Simulation summary

crystal	space group	method	cell volume per atom [Å^3/atom]	lab value
TeSe5	#5	optB86b-vdW	26.5	-
NiBa2F6	#139	DFT (r2SCAN)	14.8	-
Be3BrF5	#1	DFT (r2SCAN)	14.2	-
Tl2Ba2CaNi2O8	I4/mmm	DFT (r2SCAN)	14.5	-
AuAgCs2Br6	#139	r2SCAN+rVV10	32.8	-
RhFe2P	#82	DFT (r2SCAN)	12.5	-
Co2KSe2	#139	DFT (r2SCAN)	19.4	-
Ba3Tm2S6	R-3c	hybrid DFT (HSE06)	27.2	-
CaLaFeAs4	Fmm2	DFT (r2SCAN)	23.3	-
Re2TaB6	#63	DFT (PBE)	9.5	-
In2MgPo4	#166	r2SCAN+rVV10	37.0	-
Sc2ClF5	#65	r2SCAN+rVV10	20.4	-
Fe5O3H3F7	#1	r2SCAN+U	10.6	-
PaK2F7	#15	r2SCAN+rVV10	14.8	volume 15.44 Å³/atom (diffraction)
Ba2Na2Te3	#166	DFT (PBE)	39.1	-
S2O7I3Cl3	#1	r2SCAN+D4	23.6	-
NiCuSr2O4	#123	DFT (r2SCAN)	12.9	-
CoS2	#205	DFT (PBE)	13.9	volume 14.16 Å³/atom (295 K, diffraction)
LiCuC2N2	#157	DFT (r2SCAN)	12.4	-
AuHoSb	#216	DFT (r2SCAN)	25.5	-
MoTaN2	#187	DFT (r2SCAN)	10.4	-
Cs4CaCl6	R-3c	r2SCAN+rVV10	36.0	-
In2MgBr4	#227	DFT (PBE)	37.6	-
RhAu2ZnO4	#10	DFT (r2SCAN)	12.5	-
Lu2NiSn	Fm-3m	DFT (r2SCAN)	21.4	-
TmTl3Te6	#12	r2SCAN+rVV10	33.7	-
Be2Cu7Y4Si7	#1	DFT (PBE)	15.4	-
double perovskite CdBa2TeO6	-	DFT (PBE)	15.2	-
W5MoC6	P-62m	DFT (r2SCAN)	10.4	-
ZrCu2F6	#162	HSE06+D3	13.2	-
Ni4YLa	#216	DFT (r2SCAN)	15.7	-
LuTaO4	P21212	DFT (r2SCAN)	12.6	LuTaO4 (P2/c): volume 11.92 Å³/atom (diffraction)